compound & symmetry & system & lab value & theory & remark & result \\
\hline
ordered PbS₀.₅Se₀.₅ & P3m1 & - & - & GGA-PBEsol & - & density 6.558 g/cm³; mean distance to the nearest neighbour 2.909 Å; lattice constant a 5.038 Å; lattice constant c 6.053 Å; mean distance from the Pb site to its 4 nearest neighbours 2.921 Å \\
KCuPbN₂ & P4̄m2 & - & - & GGA-PBE & - & density 5.564 g/cm³; mean distance to the nearest neighbour 2.402 Å; lattice constant a 3.961 Å; lattice constant c 6.426 Å; mean distance from the Cu site to its 4 nearest neighbours 2.287 Å \\
SiC & I4̄m2 & - & SiC (phase not stated): density = 3200 kg/m³, or 3.2 g/cm³ (filament) & GGA-PBEsol & - & density 3.162 g/cm³; mean distance to the nearest neighbour 1.811 Å; lattice constant a 2.952 Å; lattice constant c 24.16 Å; mean distance from the Si site to its first shell of neighbours 1.857 Å \\
MgCd2Se3 & Cmc21 & - & - & r²SCAN & - & density 4.809 g/cm³; mean distance to the nearest neighbour 2.601 Å; lattice constant a 4.303 Å; lattice constant b 22.30 Å; lattice constant c 6.995 Å; mean distance from the Se site to its 4 nearest neighbours 2.630 Å \\
Ca₃SnCl₈ & P3m1 & - & - & rev-vdW-DF2 & - & density 2.584 g/cm³; mean distance to the nearest neighbour 2.777 Å; lattice constant a 4.115 Å; lattice constant c 22.90 Å; mean distance from the Cl site to its 3 nearest neighbours 2.778 Å \\
Zn₄CuGaO₆ & P2/m & - & - & GGA-PBEsol & - & density 6.869 g/cm³; mean distance to the nearest neighbour 2.023 Å; lattice constant a 5.274 Å; lattice constant b 3.049 Å; lattice constant c 7.400 Å; β of the conventional cell 94.38 ° \\
ordered PdGe₀.₃₇₅Si₀.₆₂₅ & Cm & - & - & GGA-PBEsol & - & density 8.354 g/cm³; mean distance to the nearest neighbour 2.447 Å; lattice constant a 12.24 Å; lattice constant b 6.993 Å; lattice constant c 5.620 Å; β of the conventional cell 90.02 ° \\
B₂NSb & P6̄m2 & - & - & rev-vdW-DF2 & - & density 4.201 g/cm³; mean distance to the nearest neighbour 1.930 Å; lattice constant a 3.344 Å; lattice constant c 6.426 Å; mean distance from the Sb site to its 3 nearest neighbours 1.930 Å \\
Au & - & - & density = 19.302 g/cm³ (calculated from unit cell, X-ray), a = 4.079 Å (fcc, 298 K, X-ray diffraction) & GGA-PBEsol & - & density 19.27 g/cm³; mean distance to the nearest neighbour 2.885 Å; lattice constant a 4.080 Å; mean distance from the Au site to its 12 nearest neighbours 2.885 Å \\
SnSiO4 & Pmma & - & - & GGA-PBE & - & density 2.579 g/cm³; mean distance to the nearest neighbour 1.719 Å; lattice constant a 5.577 Å; lattice constant b 5.751 Å; lattice constant c 8.465 Å; mean distance from the Sn site to its 4 nearest neighbours 1.914 Å \\
zinc-blende CuCl & F-43m & +4.5% uniaxial strain along [110] & unstrained CuCl (γ, zincblende, F-43m): density = 4.14 g/cm³ & GGA-PBE & - & density 4.082 g/cm³; mean distance to the nearest neighbour 2.353 Å; shortest distance from Cl to its first shell of neighbours 2.353 Å; longest distance from Cl to its first shell of neighbours 2.366 Å; mean transverse strain -1.749 % \\
Cs3FeF6 & Fm-3m & - & - & GGA-PBE & - & density 4.227 g/cm³; mean distance to the nearest neighbour 2.352 Å; lattice constant a 9.631 Å; mean distance from the Fe site to its 6 nearest neighbours 1.973 Å \\
ordered WS₁.₂₅Se₀.₇₅ & Pm & - & - & PBE+D3(BJ) & - & density 8.541 g/cm³; mean distance to the nearest neighbour 2.437 Å; lattice constant a 5.536 Å; lattice constant b 3.201 Å; lattice constant c 12.43 Å; β of the conventional cell 90.51 ° \\
Al₃As₂Sb & P3m1 & - & - & GGA-PBE & - & density 3.796 g/cm³; mean distance to the nearest neighbour 2.516 Å; lattice constant a 4.171 Å; lattice constant c 10.24 Å; mean distance from the Al site to its 4 nearest neighbours 2.558 Å \\
ordered CdS₀.₃₇₅Se₀.₆₂₅ & R3m & - & - & r²SCAN & - & density 5.232 g/cm³; mean distance to the nearest neighbour 2.599 Å; lattice constant a 4.271 Å; lattice constant c 83.79 Å; mean distance from the Cd site to its 4 nearest neighbours 2.617 Å \\
CuInSn2O6 & R3 & - & - & GGA-PBE & - & density 6.558 g/cm³; mean distance to the nearest neighbour 2.065 Å; lattice constant a 5.472 Å; lattice constant c 14.99 Å; mean distance from the In site to its 6 nearest neighbours 2.246 Å \\
LiZn & Pm-3m & - & - & DFT-LDA & - & density 4.553 g/cm³; mean distance to the nearest neighbour 2.578 Å; lattice constant a 2.977 Å; shortest distance from Zn to another atom 2.578 Å \\
AgInTcCl₆ & R3 & - & - & rVV10 & - & density 4.131 g/cm³; mean distance to the nearest neighbour 2.481 Å; lattice constant a 6.823 Å; lattice constant c 15.95 Å; mean distance from the In site to its 3 nearest neighbours 2.763 Å \\
Au2In & I4/mmm & - & - & r²SCAN & doubtful & density 14.51 g/cm³ \\
GaAlNAs & R3m & - & - & GGA-PBE & - & density 4.747 g/cm³; mean distance to the nearest neighbour 2.102 Å; lattice constant a 3.030 Å; lattice constant c 24.49 Å \\
CrP & P6₃/mmc & initial structure: NiAs type & CrP (Pnma): density = 5.5 g/cm³ (single crystal, 300 K, electrolytic crystals, specific gravity) & GGA-PBEsol & - & density 5.798 g/cm³; mean distance to the nearest neighbour 2.299 Å; lattice constant a 3.037 Å; lattice constant c 5.951 Å; shortest distance from Cr to another atom 2.299 Å \\
Bi₄Ti₃O₁₂ & C2/m & - & Bi4Ti3O12 (orthorhombic, Aea2): density = 7.85 g/cm³ & GGA-PBE & - & density 7.620 g/cm³; mean distance to the nearest neighbour 2.000 Å; lattice constant a 5.548 Å; lattice constant b 5.449 Å; lattice constant c 16.99 Å; β of the conventional cell 96.22 ° \\
NbPt₂Te₆ & C2/m & - & - & GGA-PBEsol & - & density 9.027 g/cm³; mean distance to the nearest neighbour 2.709 Å; lattice constant a 20.47 Å; lattice constant b 3.932 Å; lattice constant c 5.707 Å; β of the conventional cell 90.16 ° \\
Pb₂TiSnO₆ & Pmm2 & - & - & GGA-PBEsol & - & density 8.644 g/cm³; mean distance to the nearest neighbour 2.056 Å; lattice constant a 4.008 Å; lattice constant b 5.650 Å; lattice constant c 5.743 Å; mean distance from the Ti site to its 6 nearest neighbours 1.983 Å \\
ZrO₂ & Pbca & - & a = 10.086, b = 5.261, c = 5.091 Å (powder, time-of-flight neutron diffraction, on the paper's own axes); ZrO2 (phase not stated): density = 5.75 g/cm³ (ceramic, listed as bulk density) & GGA-PBEsol & - & density 5.161 g/cm³; mean distance to the nearest neighbour 2.053 Å; lattice constant a 5.530 Å; lattice constant b 9.959 Å; lattice constant c 5.759 Å; mean distance from the Zr site to its 6 nearest neighbours 2.098 Å \\
Nb2ZrMoO8 & Pmm2 & - & - & GGA-PBEsol & - & density 6.763 g/cm³; mean distance to the nearest neighbour 2.088 Å; lattice constant a 3.510 Å; lattice constant b 3.529 Å; lattice constant c 9.932 Å; mean distance from the Mo site to its 4 nearest neighbours 2.092 Å \\
Ga₂InN₃ & P3̄m1 & - & - & DFT-LDA & - & density 8.036 g/cm³; mean distance to the nearest neighbour 2.154 Å; lattice constant a 3.062 Å; lattice constant c 15.08 Å; mean distance from the Ga site to its 6 nearest neighbours 2.129 Å \\
In₄PAs₂Sb & Cm & - & - & GGA-PBE & - & density 5.200 g/cm³; mean distance to the nearest neighbour 2.652 Å; lattice constant a 14.64 Å; lattice constant b 4.414 Å; lattice constant c 7.647 Å; β of the conventional cell 100.0 ° \\
IrCoNiSi₆ & I4mm & - & - & GGA-PBE & - & density 6.346 g/cm³; mean distance to the nearest neighbour 2.353 Å; lattice constant a 3.866 Å; lattice constant c 16.75 Å; mean distance from the Ir site to its 8 nearest neighbours 2.464 Å \\
Cr2MnB2 & P4/mbm & - & - & GGA-PBEsol & not the ground state & density 7.021 g/cm³; mean distance to the nearest neighbour 2.025 Å; lattice constant a 5.480 Å; lattice constant c 2.844 Å; mean distance from the Cr site to its 6 nearest neighbours 2.158 Å \\
Cd₄AgGaO₆ & P2/m & - & - & GGA-PBEsol & - & density 8.033 g/cm³; mean distance to the nearest neighbour 2.198 Å; lattice constant a 5.854 Å; lattice constant b 3.246 Å; lattice constant c 7.871 Å; β of the conventional cell 91.52 ° \\
VTaSi₄ & Amm2 & - & - & GGA-PBEsol & - & density 6.912 g/cm³; mean distance to the nearest neighbour 2.484 Å; lattice constant a 3.547 Å; lattice constant b 3.469 Å; lattice constant c 13.44 Å; mean distance from the V site to its 10 nearest neighbours 2.575 Å \\